- Bi5SbAs6 (#8): DFT (PBE) volume 29.1 Å³/atom
- cubic CdSe (#216): DFT (PBE) lattice constant a 6.202 Å, density 5.328 g/cm³, mean distance to the nearest neighbour 2.686 Å, shortest distance between two atoms 2.686 Å; vs expt.: a = 6.05 Å (sphalerite, 298 K), density = 5.74 g/cm³ (zincblende, 300 K)
- Ti3AlN4 (#156): PET-OMAD-S (machine-learned potential) volume 11.5 Å³/atom
- AgTa2Sb3 (#115), neutral antimony vacancy (8-fold site), calculated in a cell of 24 atoms: DFT (PBEsol) mean outward shift of the defect site's first shell of neighbours -0.145 Å, largest shift of a host atom 0.358 Å
- SiGe (#4): DFT (PBE) calculated band gap 0.87 eV; vs expt.: Si0.5Ge0.5 (alloy, amorphous): optical gap = 1.43 eV (film, hydrogenated a-Si,Ge:H, about 50 at.% Ge, magnetron sputtered, Tauc plot)
- BiSbTe3 (P2/m), sheet, 2 layers: PET-OMat-S+D3(BJ) (machine-learned potential) cleavage energy 0.40 J/m2
- Ga3AlO6 (#8), indium on the gallium site (site 3 of 3), on 1 of 9 sublattice sites: PET-OMat-S (machine-learned potential) substitution energy 1.53 eV
- Sn2PbCdZnSe5 (#8): HSE06@PBE calculated band gap 0.60 eV
- BaSeO3 (P21/m), (010) surface, 8.5 Å film: DFT (PBEsol) surface energy 0.49 J/m2
- WNbO4 (#187), antimony on the niobium site, on 1 of 4 sublattice sites: r2SCAN meta-GGA density of states within about 0.4 eV of the Fermi level 0.255 states/eV per atom
- 2H-MoTe2, two-dimensional structure, 1-layer-thick film: rev-vdW-DF2 (remark: doubtful: two programs disagree under rev-vdW-DF2) hole mass (harmonic mean over directions) 0.689 m_e
- SnBiSbTe4 (#160): DFT-LDA elastic constant C44 39.25 GPa, Poisson's ratio (Hill average) 0.235
- TiTaSiGe (#59): DFT (PBE) density 8.579 g/cm³, mean distance to the nearest neighbour 2.580 Å, lattice constant a 3.621 Å, lattice constant b 4.655 Å, lattice constant c 7.569 Å, mean distance from Ta to its 12 nearest neighbours 2.857 Å
- In2TeSe (#160), two-dimensional structure, 3-layer: r²SCAN+D3(BJ) calculated smallest direct gap 0.967 eV
- LiPt3CdZn3 (#115), neutral zinc vacancy (next to 2 Cd, 2 Li, 6 Pt and 2 Zn), 32-atom host supercell, chemical potentials taken from the elemental phases: DFT (PBEsol) defect formation energy 1.78 eV
- AlTaO4 (#12): SevenNet-0 (machine-learned potential) volume 12.1 Å³/atom; vs expt.: volume = 11.73 Å³/atom (diffraction)
- VTaNbC3 (#156), zirconium on the niobium site, on 1 of 4 sublattice sites: rVV10 (remark: doubtful: it includes the strain energy of another functional's geometry) substitution energy -0.98 eV
- FeOF (#31): r2SCAN meta-GGA largest spin moment on one atom 3.941 μB; vs expt.: FeOF (tetragonal, P42/mnm): ordered moment = 4.8 μB (for Fe, neutron diffraction)
- CaZrO3 (11-20) (#156), 5.3 Å thick film: HSE06@PBE calculated smallest direct gap 5.045 eV
- TaMnIrAl (#216): SevenNet-l3i5 (machine-learned potential) volume 14.5 Å³/atom
- Cd3SSeTe (100) (#44), 4.4 Å thick film: DFT (PBEsol) (remark: doubtful: it includes the strain energy of another functional's geometry) surface energy 0.27 J/m2
- half-Heusler TiPtSn (#216), neutral platinum vacancy, 24-atom host supercell, chemical potentials taken from the elemental phases: MACE-MPA-0 (machine-learned potential) defect formation energy 3.54 eV
- Bi4S3Te3, two-dimensional structure: revPBE+D3(BJ) electron affinity 4.93 eV
- BiS2 (001) (#12), 22.0 Å thick film: PW91 ionization energy 5.15 eV
- Heusler Ni2MnSn (Fm-3m), (110) surface, 8.4 Å film: RPBE net moment 1.09 μB/atom
- ilmenite NiTiO3, iron on the nickel site, x_Fe = 25%: r2SCAN meta-GGA (remark: not the ground state) lattice constant a 5.044 Å, lattice constant c 13.73 Å, mean distance from the doped site to its 6 nearest neighbours 2.087 Å, change in volume per atom 0.782 %
- Cd3Zn2S3Se2 (#160): PET-OMAD-S (machine-learned potential) energy of formation -0.65 eV/atom
- CdSnF6 (#148), antimony on the tin site, on 1 of 4 sublattice sites: DFT (PBE) lattice constant a 5.614 Å, lattice constant c 14.82 Å, mean distance from the doped site to its 6 nearest neighbours 2.037 Å, change in volume per atom 2.202 %
- InScN2 (#156), neutral nitrogen vacancy (next to 1 In and 3 Sc), 36-atom supercell at -1% (0001) epitaxial strain: revPBE net spin moment of the cell 0.926 μB, largest spin moment on one atom 0.152 μB
- WMoS4, two-dimensional structure: PBE0 electron affinity 3.72 eV
- SrCaH4 (100) (#31), 9.3 Å thick film: DFT (PBE) surface energy 0.55 J/m2
- Au (110) (#225), 22.9 Å thick film: DFT-LDA mean distance to the nearest neighbour 2.821 Å, distance between the film's outermost nuclei 21.25 Å, shortest distance between two atoms 2.770 Å